First-principles data

* Rb₂Mo₃As₃ (P6̄m2): r2SCAN+rVV10 net magnetic moment 0.00 μB per atom
* LuBiCl₆ (C2): r2SCAN+rVV10 volume 29.6 Å³ per atom
* Ni3Mn5O12 (R3): r2SCAN+U computed band gap 0.94 eV
* BeB₂ (P6₃mc): r2SCAN density 2.22 g/cm³, cohesive energy 5.44 eV/atom, states at Fermi level 0.08 per eV per atom [experiment: BeB2 (phase not stated): density = 2.42 g/cm³ (pycnometry)]
* HfZr₃C₃N (R3m): r2SCAN density 8.21 g/cm³, cohesive energy 7.68 eV/atom, states at Fermi level 0.14 per eV per atom
* Zr₆Ag₅ (I4/mmm): r2SCAN shear modulus 38 GPa, Young's modulus 101 GPa
* NaOH (R3̄): PBE volume 15.7 Å³ per atom [experiment: NaOH (P21/m): volume = 10.98 Å³/atom (diffraction)]
* Sr2GeO4 (P21/c): r2SCAN volume 14.9 Å³ per atom
* TiVB₄ (P6/mmm): PET-OMAD rise of pressure for each kelvin at fixed volume and 300 K by a learned potential 4.88 MPa/K
* Cs₂MgTiSe₄ (Fddd): PBE volume 37.8 Å³ per atom
* Cs₃IO₅ (Cmcm): HSE06 computed band gap 3.98 eV
* Cs₃Fe₄(PO₄)₄ (P1): r2SCAN volume 17.2 Å³ per atom
* LiFeF₃ (Fddd): r2SCAN+U net magnetic moment 0.00 μB per atom
* Cs₂Fe(SO₄)F₂ (P1̄): r2SCAN+U density 3.69 g/cm³, energy above competing phases 53 meV/atom
* CsCuF₆ (R3̄m): HSE06 computed least direct gap 2.95 eV, density 3.43 g/cm³
* Mn₄Ni₄SnAs₃ (P4̄3m): r2SCAN density 7.25 g/cm³, cohesive energy 3.97 eV/atom, states at Fermi level 0.34 per eV per atom